Computed values

Within r2SCAN meta-GGA, cubic Au2CaSb (space group Fm-3m) is found to have a volume per atom of 21.9 Å³ per atom.
Within r2SCAN meta-GGA, monoclinic K2LiNpS4 (space group P2/m) is found to have a volume per atom of 24.7 Å³ per atom.
monoclinic MnNa2NiO4 (space group P2/m) was studied in r2SCAN+U, where its volume per atom equals 10.1 Å³ per atom.
rhombohedral Cd2STe (space group R3m) was studied in r2SCAN+rVV10, where its volume per atom equals 29.6 Å³ per atom.
orthorhombic O2Sn (space group Pnma) was studied in r2SCAN meta-GGA, where its volume per atom equals 13.7 Å³ per atom. Experimentally, O2Sn (P42/mnm) has a volume of 11.92 Å³/atom (diffraction).
triclinic O24Sb3Sc11 (space group P1) was studied in r2SCAN meta-GGA, where its volume per atom equals 11.4 Å³ per atom.
MnPF (space group P-1) was studied in r2SCAN meta-GGA, where its volume per atom equals 16.0 Å³ per atom.
K2SrCr3H12 (space group R-3m) was studied in r2SCAN meta-GGA, where its volume per atom equals 12.1 Å³ per atom.
cubic Ni2Zn20Zr (space group Fd-3m) was studied in r2SCAN meta-GGA, where its volume per atom equals 14.0 Å³ per atom.
Within r2SCAN meta-GGA, Mn2Pd8Al (space group C2/m) is found to have a volume per atom of 14.8 Å³ per atom.
SrReF6 (space group Fm-3m) was studied in r2SCAN meta-GGA, where its volume per atom equals 20.8 Å³ per atom.
tetragonal FeIr2Rh (space group P4/mmm) was studied in r2SCAN meta-GGA, where its volume per atom equals 13.6 Å³ per atom.
orthorhombic Ca4MnN4 (space group Pnma) was studied in r2SCAN meta-GGA, where its volume per atom equals 16.3 Å³ per atom.
rhombohedral Co3Sn2Ti2 (space group R3m) was studied in r2SCAN meta-GGA, where its volume per atom equals 15.2 Å³ per atom.
tetragonal Ba2BiORb (space group P4/mmm) was studied in r2SCAN+rVV10, where its volume per atom equals 32.1 Å³ per atom.
Within r2SCAN meta-GGA, ZnSc4N2S (space group P-6m2) is found to have a volume per atom of 15.1 Å³ per atom.
monoclinic Ba3Se9Ta2 (space group P2_1/c) was studied in r2SCAN+rVV10, where its volume per atom equals 28.5 Å³ per atom. In the lab, it shows a volume of 28.37 Å³/atom (273 K, diffraction).
Within r2SCAN meta-GGA, Ca3ZnIn3 (space group C2/m) is found to have a volume per atom of 28.0 Å³ per atom.
Within r2SCAN meta-GGA, LaSc4Cu5 (space group P4/mmm) is found to have a volume per atom of 18.1 Å³ per atom.
trigonal Mg2O4Si (space group P-3m1) was studied in r2SCAN meta-GGA, where its volume per atom equals 10.4 Å³ per atom. In experiments on Mg2O4Si (Pnma), the volume is 10.34 Å³/atom (diffraction).
cubic RhSnTa6 (space group Pm-3) was studied in r2SCAN meta-GGA, where its volume per atom equals 17.8 Å³ per atom.
Within r2SCAN meta-GGA, tetragonal Ca2OSnY (space group P4/mmm) is found to have a volume per atom of 21.9 Å³ per atom.
Within r2SCAN+rVV10, monoclinic Ba3Cs2I8 (space group C2/m) is found to have a volume per atom of 58.8 Å³ per atom.
Within r2SCAN+rVV10, monoclinic As2Ba6BiP (space group P2_1/c) is found to have a volume per atom of 42.9 Å³ per atom.